At the r2SCAN, for the best-conducting or the mean polarisation level, La5Ni2Cu5 (space group C2/m) shows an energy of the lowest plasmon for the best-conducting or the mean polarisation of 11.25 eV.
At the HSEsol level, trigonal ordered Mg₀.₈Cd₀.₂Te (space group #156) shows a formation energy of -0.92 eV/atom.
According to DFT-r2SCAN, the (101) surface of CdIn4I6 (space group P4/mnc) has an ionization potential of 5.62 eV.
According to DFT-r2SCAN, hexagonal SrIrSnH₂ (space group #194) has a bulk modulus of 74 GPa.
At the r2SCAN+U level, monoclinic MgTi₂O₄ (space group #9) (remark: the magnetic order is undecided) shows a largest atomic moment of 0.71 μB, a magnetisation of 0.32 T and a lead of parallel spins over the best other order of 0.0 meV per magnetic atom.
According to r2SCAN+rVV10, triclinic NaNdBr₄ (space group #2) has a bulk modulus of 21 GPa.
According to isotropic Eliashberg theory in PBEsol, with spin-orbit coupling, rhombohedral ZrTaC₂ (space group #166) has a superconducting temperature by isotropic Eliashberg theory, with spin-orbit coupling of 2.7 K.
At the DFT-r2SCAN level, hexagonal PbY₃N₂ (space group #194) shows a formation energy of -1.51 eV/atom.
According to DFT-r2SCAN, rhombohedral Fe₂Co₂Ge (space group #166) has a bulk modulus of 200 GPa.
According to DD-RSH-CAM with spin-orbit coupling, trigonal ordered Ge₀.₅Si₀.₅O₂ (space group #152) has a theoretical band gap of 9.34 eV.
According to DFT-r2SCAN, the (101̄) facet of monoclinic Y₄Ga₂O (space group #11) has a surface energy of 0.98 J/m2.
According to DFT-r2SCAN, Sc3MoB7 (space group Cmcm) has a formation energy of -0.79 eV/atom.
According to Boltzmann equation in r2SCAN+U, Cu2NiTeO6 (space group I212121) has a share of the lattice thermal conductivity that is tunnelling between modes at 300 K by the Boltzmann equation in r2SCAN+U of 53.23 % and a mean width of the phonons, as a share of their frequency, at 300 K by the Boltzmann equation in r2SCAN+U of 7.68 %.
At the r2SCAN+rVV10 level, the (1-10) surface of P4O7S (space group P-1) shows a surface energy of 0.15 J/m2.
According to DFT-HSE06, Sm2MoO6 (space group C2/c) (remark: 4f levels left out) has a theoretical band gap of 3.67 eV.
According to Boltzmann equation in r2SCAN, orthorhombic GdScS₃ (space group #62) (remark: without scattering by spins) has a ratio of the best direction's lattice thermal conductivity to the worst's at 300 K by the Boltzmann equation in r2SCAN of 1.16, a lattice thermal conductivity in its worst direction at 300 K by the Boltzmann equation in r2SCAN of 2.02 W/(m K) and a mean lattice thermal conductivity in r2SCAN at 300 K of 2.14 W/(m K).
According to DFT-PBEsol, the (0001) facet of rhombohedral Zr₂NiAl₃ (space group #166) (no spin) has a surface energy of 2.08 J/m2.
According to the bands' velocities (r2SCAN, with PBEsol's spin-orbit correction), rhombohedral Hf₃ZrBN₃ (space group #160) (spin-orbit: if heavy) has a plasma energy in r2SCAN, with any correction for spin-orbit coupling of 4.91 eV.
According to DFT-r2SCAN, hexagonal Pd₂SbTe (space group #187) has a width of the hyperbolic range of photon energy of 0.00 eV, a chroma C* of 4.3, a lightness L* of 85, a redness a* of 2, a yellowness b* of 4 and a least plasma energy over polarisations of 5.33 eV.
At the DFT-r2SCAN level, tetragonal Sc₅SbTe₄ (space group #87) shows a formation energy of -1.26 eV/atom.
According to DFT-r2SCAN, monoclinic Cu₂MgSiSe₃S (space group #8) has a theoretical Kane energy of the transition across the least direct gap of 2.59 eV.
At the r2SCANh, of the electrons alone, at long wavelengths level, hexagonal dysprosium(III) hydroxide shows a birefringence of 0.050 and a refractive index of 1.747.
According to DFT-r2SCAN, cubic NaBaB₁₂ (space group #225) has a contrast of the reflectance between polarisations at 633 nm of 0 points, a mean ε2 of the transitions between bands from 800 to 2500 nm of 6.6, a mean absorption of a small sphere in water from 700 to 1350 nm of 25.3 μm² per μm³ and a mean absorption of a small sphere in water from 400 to 700 nm of 4.7 μm² per μm³.
According to DFT-r2SCAN, Ti5Re4Cu (space group P4/mmm) has a density of 11.68 g/cm³, an energy above competing phases of 33 meV/atom, a cohesive energy of 6.14 eV/atom and a states at Fermi level of 0.71 per eV per atom.
According to r2SCAN+D4, the (001) surface of GeSiSe3 (space group C2/m) has a surface energy of 0.12 J/m2.
According to rev-vdW-DF2, PtTe (space group R-3m) has a magnetic moment of 0.00 μB/atom.
According to PBE0, monoclinic In₂SiO₅ (space group #15) has a theoretical least direct gap of 4.27 eV, a density of 5.63 g/cm³ and an energy above competing phases of 17 meV/atom.
According to r2SCAN+rVV10, K2Pd3S4 (space group Fddd) has a magnetic moment of 0.00 μB/atom.
At the DFT-r2SCAN level, Sc2VRh5B2 (space group P4/mbm) shows a density of 8.49 g/cm³, an energy above competing phases of 38 meV/atom, a cohesive energy of 6.05 eV/atom and a states at Fermi level of 0.21 per eV per atom.
At the DFT-r2SCAN level, Ba3Y4O9 (space group R3) shows a shear modulus of 50 GPa and a Young's modulus of 129 GPa.
At the r2SCAN+U level, alpha-Ga2O3 (space group R-3c) shows a volume of 9.6 Å³/atom. In the lab, Ga2O3 (C2/m) shows a volume of 10.44 Å³/atom (273 K, diffraction).
At the r2SCAN+rVV10 level, tetragonal SrInBi (space group #129) shows a magnetic moment of 0.00 μB/atom.